{"formula": "KZn2Al2", "sg": "I4/mmm", "xc": "DFT-LDA", "lowest optical phonon frequency at Γ (imaginary shown as negative) [cm⁻¹]": 39.63}
{"formula": "LiH", "sg": "Fm-3m", "case": "-3% uniaxial strain along [110]", "experimental value": "unstrained LiH (Fm-3m): volume 8.16 Å³/atom (diffraction)", "xc": "r²SCAN", "volume [Å^3/atom]": 7.8}
{"formula": "TiHfN₂", "sg": "P4/mmm", "case": "+0.8% uniaxial strain parallel to [110]", "xc": "GGA-PBE", "lowest optical phonon frequency at Γ (imaginary shown as negative) [cm⁻¹]": 198.3}
{"formula": "WZrS₃Se", "sg": "P3m1", "xc": "GFN1-xTB (tight binding)", "remark": "doubtful: it relaxed to a cell whose proportions differ from the given one's by over 8%", "density of states N(E) averaged over approximately E_F ± 0.2 eV [states/eV per atom]": 0.221, "G_H [GPa]": 23.64, "modulus of elasticity (Hill average) [GPa]": 62.31, "elastic stiffness constant C11 [GPa]": 144.5, "elastic stiffness constant C12 [GPa]": 53.41, "elastic stiffness constant C13 [GPa]": 17.87}
{"formula": "CuGe2SnO5", "sg": "P3m1", "case": "+1.5% biaxial strain in the (0001) plane, other dimensions held", "xc": "DFT-LDA", "density of states N(E) averaged over approximately E_F ± 0.2 eV [states/eV per atom]": 0.265, "DOS spin polarization near E_F [%]": -49.13, "max. atomic spin moment m_s [μB]": 0.172}
{"formula": "TaLi₂AsO₆", "sg": "R3", "xc": "r²SCAN", "calculated minimum direct band gap [eV]": 3.939}
{"formula": "Th2Co17", "sg": "R-3m", "xc": "r²SCAN", "density of states N(E) averaged over approximately E_F ± 0.4 eV [states/eV per atom]": 0.971, "DOS spin polarization near E_F [%]": -66.14, "max. atomic spin moment m_s [μB]": 1.877}
{"formula": "Rb₂KCs₃Cl₃Br₃", "sg": "Cmm2", "case": "biaxial ε_∥ = +2.4%, (010) plane", "xc": "GGA-PBE", "lattice parameter a [Å]": 6.044, "b [Å]": 17.35, "cell length c [Å]": 8.583, "density [g/cm³]": 3.523, "average nearest-neighbor distance [Å]": 3.534, "minimum distance from Rb to its nearest neighbors [Å]": 3.492}
{"formula": "Nb₃Hf₄", "sg": "Imm2", "xc": "PET-OMat-S (machine-learned potential)", "formation energy per atom [eV per atom]": 0.17}
{"formula": "NiPdPt₂Si₄", "sg": "Pm", "xc": "PET-OMat-S (machine-learned potential)", "remark": "without LO-TO splitting", "highest Γ-point phonon frequency [cm⁻¹]": 412}
{"formula": "HfGa₄O₈", "sg": "C2/m", "case": "same cell size and shape as Ga₄GeO₈", "xc": "GGA-PBEsol", "calculated minimum direct band gap [eV]": 3.323}
{"formula": "NbAs2", "sg": "Pa-3", "xc": "GGA-PBEsol", "density of states N(E) averaged over approximately E_F ± 0.4 eV [states/eV per atom]": 1.171, "ΔE relative to C2/m [meV per atom]": 776.8}